Simulation summary

At the DFT-PBEsol level, C2 Nb1 Ta1 (P4mm) shows an E_form of -0.66 eV per atom.
At the DFT (LDA) level, Cl5 Cs1 K4 (Immm) shows a me* of 0.42 mₑ.
According to DFT (r2SCAN), Cu2HgSnSe3Te (Cm) has a shortest center-to-vertex distance in the Se coordination polyhedron of 2.410 angstrom and a distance from Se to its farthest first-shell neighbor of 2.708 angstrom.
According to DFT (r2SCAN), Co1 Ta5 (P2/m) has a V/N of 16.8 Å³ per atom.
At the DFT-PBEsol level, CaAl2O4 (P21/m) (-1.6% biaxial strain in the (001) plane) shows a V/N of 10.1 Å³ per atom. In experiments on unstrained CaAl2O4 (P21/c), the volume is 12.73 Å³/atom (diffraction).
According to TPSS, Ni3PtN (Pm-3m) has a V/N of 10.8 Å³ per atom.
According to DFT (r2SCAN), Cu1 Li1 Sc2 Se4 (I-42m) has a me* of 1.33 mₑ.
At the DFT (r2SCAN) level, Ir2 Mg1 Ta1 (I4/mmm) shows an E_form of -0.67 eV per atom.
According to DFT-PBEsol, Pt3 Ta2 (Fmmm) has a calculated bandgap of 0.00 eV.
At the PET-OMat-S (machine-learned potential) level, Al3 Os4 Si1 (P4/mmm) (on the lattice of Fe4Al3Si) shows a min. optical phonon freq. at Γ (imag. as negative) of 101.4 cm-1.
According to r²SCAN+D3(BJ), Cs3 Rb1 Te2 (P-4m2) (+1.5% biaxial strain in the (001) plane, other dimensions held) (remark: without LO-TO splitting) has a highest optical phonon frequency at Γ of 78 cm-1.
According to PBEsol+D3(BJ), Al1 Ba2 Zn3 (Cm) (remark: doubtful: it includes the strain energy of another functional's geometry) has an E_form of -0.15 eV per atom.
According to HSE06+D3(BJ), As4 Br3 I1 Se4 (Cm) has an E_form of -0.35 eV per atom.
According to DFT-PBEsol, BaSrLa2I10 (C2) has an E_form of -1.81 eV per atom.
According to PET-OMAD-S+D3(BJ) (machine-learned potential), Be2 Hg4 Se5 Te1 (Cm) has a V/N of 24.0 Å³ per atom.
According to hybrid DFT (HSE06), LiCl (lithium chloride) (P6_3/mmc) has a calculated bandgap of 6.96 eV. In experiments on LiCl (Fm-3m), the band gap is 9.4 eV.
At the DFT-PBEsol level, Au4 Cd3 Ga1 Mg4 (P-43m) shows an E_form of -0.32 eV per atom.
According to BEEF-vdW, Br6 Cd1 Ti1 (R-3) has a single-crystal elastic constant C13 of 12.98 GPa, a single-crystal elastic constant C33 of 42.14 GPa, a single-crystal elastic constant C44 of 9.63 GPa, a polycrystalline Poisson's ratio ν (Hill average) of 0.275, a polycrystalline longitudinal elastic wave velocity vl of 2.789 km s⁻¹ and a shear sound speed (polycrystalline) of 1.554 km s⁻¹.
According to hybrid DFT (HSE06), ZnSiN2 (zinc silicon nitride) (R3m) (+2.25% shear strain between [1-100] and [0001]) has a calculated Eg (direct) of 2.022 eV.
At the DFT (r2SCAN) level, Al2 As1 In2 N2 P1 (Pmm2) (+1% biaxial strain in the (100) plane) shows a min. optical phonon freq. at Γ (imag. as negative) of 86.10 cm-1.
According to MACE-MPA-0 (machine-learned potential), Br2 Cl2 In2 Se1 (Fmmm) has an E_form of -0.64 eV per atom.
According to PET-OMAD-S (machine-learned potential), Hf1 Nb4 (R-3m) has an E_form of 0.04 eV per atom.
At the PET-OMat-S (machine-learned potential) level, B1 Er1 Pt1 Rh2 (P4/mmm) shows a V/N of 15.0 Å³ per atom.
At the hybrid DFT (HSE06) level, Ba2PbO4 (barium orthoplumbate) (Pbam) shows a crystal density of 7.322 g/cm³, an average nearest-neighbor distance ⟨dNN⟩ of 2.320 angstrom, a unit cell dimension a of 6.484 angstrom, a b-axis lattice constant of 10.64 angstrom, a unit cell dimension c of 3.588 angstrom and a mean distance d_avg of the 6 nearest atoms from the Pb site of 2.244 angstrom. As measured, Ba2PbO4 (tetragonal, I4/mmm) has a density of 7.34 g/cm³.
According to r²SCAN+D3(BJ), Ga1 In1 S3 (Cmc2_1) (-1% uniaxial strain along [100]) has a distance from S to its farthest first-shell neighbor of 2.666 angstrom and an avg. transverse strain εT of 0.327 %.
According to hybrid DFT (HSE06), Nb2TaMo2 (I4/mmm) has a density of electronic states g(E) within roughly 0.2 eV on either side of the Fermi level of 0.712 states/eV per atom.
At the r²SCAN+D3(BJ) level, Au3 Ga3 S3 Se1 Te2 (P31m) shows an E_form of -0.30 eV per atom.
According to hybrid DFT (HSE06), Mn1 Ni7 (Fm-3m) (-0.75% biaxial strain in the (001) plane) (remark: doubtful: the cells may be in different spin or electronic states, so their differences needn't come from the stated change) has a magnetic moment of 1.16 Bohr magnetons per atom.
According to hybrid DFT (HSE06), Cu1 Ir1 Ti1 Zn1 (F-43m) has a min. optical phonon freq. at Γ (imag. as negative) of 126.5 cm-1.
At the DD-PBE0 level, GaAlS2Se (Cm) (+2.4% uniaxial strain along [010], other dimensions held) shows a calculated bandgap of 3.04 eV.
According to MACE-MPA-0 (machine-learned potential), TaVAl (Imma) has a highest zone-center phonon frequency of the computed cell of 441.1 cm-1.
At the MACE-MPA-0 (machine-learned potential) level, Lu2Cu2S2TeSe (Cm) shows a V/N of 22.8 Å³ per atom.